Computed values

Q: What does DFT-PBE give for InLi7O4 in C2/m?
A: The average electron effective mass is 0.64 m_0.

Q: What does GW (G0W0 from LDA) give for cubic BaTiO3 in Pm-3m (ε_biax = -0.75% in the (110) plane)?
A: The theoretical smallest valence-to-conduction band gap at the same k-point is 3.241 eV.
Measurements on unstrained BaTiO3 (Pm-3m) find a band gap of 3.41 eV (thermal gap from high-temperature equilibrium conductivity (above 600 C), conductivity minimum vs PO2).

Task: estimate the DFT-r2SCAN result for Al3InN4 in Cm (+1.5% uniaxial strain along [010]).
Answer: cell length a 11.73 Å, lattice parameter b 3.250 Å, c 5.547 Å, density 4.469 g/cm3, mean nearest-neighbour distance 1.921 Å and shortest In nearest-neighbour distance 2.084 Å

Task: estimate the MS2 result for Ti2NBr in P-6m2.
Answer: theoretical band-gap energy 0.00 eV

Q: What does DFT-PBE give for a 2D form of In4SSe2Te3?
A: The in-plane ⟨Y2D⟩ is 39.25 N/m.

Task: estimate the RPBE result for TaWMo2 intermetallic in P2/m (ε_biax = +2% in the (001) plane).
Answer: near-Fermi-level density of states (DOS, window half-width ≈ 0.2 eV) 0.438 states/eV per atom, average Fermi velocity 6.972 10⁵ m/s, elastic strain energy 15.27 meV per atom and average in-plane normal stress (+ tensile, − compressive) 7.571 GPa

Task: estimate the PBEsol+SOC result for a 2D form of GeSe (isotropic in-plane strain of +1.5%).
Answer: electron affinity χ 3.54 eV

Task: estimate the DFT-PBE result for CoMg2 intermetallic in P-3m1.
Answer: magnetic moment per atom 0.41 Bohr magnetons per atom

Q: What does DFT-r2SCAN give for GaTa intermetallic in Cmmm?
A: The near-Fermi-level density of states (DOS, window half-width ≈ 0.2 eV) is 0.355 states/eV per atom and the average Fermi velocity is 6.107 10⁵ m/s.

Task: estimate the MS2 result for Ti3Nb intermetallic in Amm2.
Answer: near-Fermi-level density of states (DOS, window half-width ≈ 0.2 eV) 1.483 states/eV per atom and average Fermi velocity 2.710 10⁵ m/s

Task: estimate the AM05 result for Sn2GeSiO8 in Cmm2 (ε_biax = +2% in the (001) plane).
Answer: hole effective mass mh* harmonically averaged over directions 1.602 m_0, elastic strain energy 7.518 meV per atom and average in-plane normal stress (+ tensile, − compressive) 5.416 GPa

Task: estimate the HSE06@PBE result for thortveitite-type Y2Si2O7 ([001] axis strained uniaxially by -0.8%).
Answer: theoretical band-gap energy 6.55 eV

Q: What does DFT-r2SCAN give for SiC in C2?
A: The mean atomic volume is 10.7 Å³/atom.
In the lab, SiC (R3m) shows a volume of 10.36 Å³/atom (diffraction).

Task: estimate the HSE06@PBE result for Ge3Si3N8 in Pm.
Answer: theoretical smallest valence-to-conduction band gap at the same k-point 4.922 eV

Task: estimate the DFT-PBE result for Sr2Bi2O4BrCl in Amm2 (ε_biax = -2.25% in the (001) plane).
Answer: maximum distance from Sr to its first-shell neighbors 2.484 Å and perpendicular strain ε⊥ along the (001) normal 1.808 %

Q: What does DFT-PBEsol give for Co3Ni2Si10 (cobalt nickel silicide) in Immm (ε_biax = -1.5% in the (001) plane)?
A: The theoretical band-gap energy is 0.00 eV.

Task: estimate the revTPSS result for Li4WO4 (lithium tungsten oxide) in I4/m (remark: doubtful: it includes the strain energy of another functional's geometry).
Answer: E_f -1.88 eV atom⁻¹

Q: What does DFT-PBEsol give for Au5Ag intermetallic in P2/m (ε_biax = -1.2% in the (001) plane)?
A: The theoretical band-gap energy is 0.00 eV.

Q: What does PET-OMat-S (machine-learned potential) give for YScGaN3 (yttrium scandium gallium nitride) in Cmmm?
A: The mean atomic volume is 12.3 Å³/atom.

Q: What does SevenNet-0 (machine-learned potential) give for Pb3GeS4 in P4/mmm?
A: The VRH shear modulus G is 26.33 GPa, the Young's modulus (Voigt–Reuss–Hill average) is 66.64 GPa, the C11 is 82.55 GPa, the C12 is 50.14 GPa, the C13 is 11.18 GPa and the C33 is 116.0 GPa.

Q: What does DFT-PBE give for ordered Sn0.25Si0.75 in P3m1 (keeping the GeSi3 lattice)?
A: The near-Fermi-level density of states (DOS, window half-width ≈ 0.2 eV) is 0.110 states/eV per atom.

Q: What does r2SCAN+D3(BJ)-ATM give for In5ScN6 (indium scandium nitride) in P31m (keeping the In5AlN6 lattice)?
A: The theoretical band-gap energy is 1.17 eV.

Task: estimate the GFN1-xTB (tight binding) result for Ge2SiC in P3m1 (external pressure of 4 GPa).
Answer: near-Fermi-level density of states (DOS, window half-width ≈ 0.2 eV) 0.504 states/eV per atom

Q: What does DFT-PBEsol give for CoAu2Ag intermetallic in C2/m ([100] axis strained uniaxially by +0.8%)?
A: The cell length a is 9.200 Å, the lattice parameter b is 2.767 Å, the c is 4.967 Å, the density is 15.01 g/cm3, the mean nearest-neighbour distance is 2.701 Å and the shortest Co nearest-neighbour distance is 2.680 Å.